NbPt2 (No. 139)
functional: vdW-DF
electronic DOS in a window of about ±0.2 eV centered on the Fermi energy: 0.516 states/eV per atom
average v_F: 4.482 10⁵ m/s

antiperovskite Sc3InN, -3.6% axial strain along [110] at fixed cross-section
functional: HSE06
remark: without LO-TO splitting
ω_max(Γ): 530 cm^-1

MgAgF4 (I4/mcm)
functional: r2SCAN
electronic DOS in a window of about ±0.4 eV centered on the Fermi energy: 0.411 states/eV per atom

gray As (No. 166), -2% uniaxial strain parallel to [11-20]
functional: rVV10
electronic DOS in a window of about ±0.2 eV centered on the Fermi energy: 0.127 states/eV per atom
energy relative to the unstrained structure: 2.180 meV atom⁻¹
σ (uniaxial, tension positive): -1.421 GPa

Lu7InO12 (No. 6)
functional: PBEsol
electron effective mass m*: 0.56 m_0

AgCuO2 (Pmmm)
functional: PBEsol
compression modulus: 132 GPa
measured: AgCuO2 (C2/m): bulk modulus 118.2 GPa (high-pressure X-ray powder diffraction to 36 GPa)

VCu (Pm-3m), on the lattice of VRu
functional: PET-OMat-S (machine-learned potential)
remark: without LO-TO splitting
ω_max(Γ): 189 cm^-1

AgBiSnS4 (No. 74)
functional: PBEsol
remark: without LO-TO splitting
ω_max(Γ): 312 cm^-1

Ba2Ag2SeTeH2 (No. 99)
functional: PBEsol
formation enthalpy: -0.78 eV atom⁻¹

Sc2PdAg (No. 71)
functional: HISS
electronic DOS in a window of about ±0.4 eV centered on the Fermi energy: 0.541 states/eV per atom

GaAlPSb (No. 25), ε_biax = +3% in the (010) plane
functional: SCAN0
remark: doubtful
calculated E_gap: 1.19 eV

Zr6MoSn (Pm-3)
functional: MS1
electronic DOS in a window of about ±0.2 eV centered on the Fermi energy: 1.627 states/eV per atom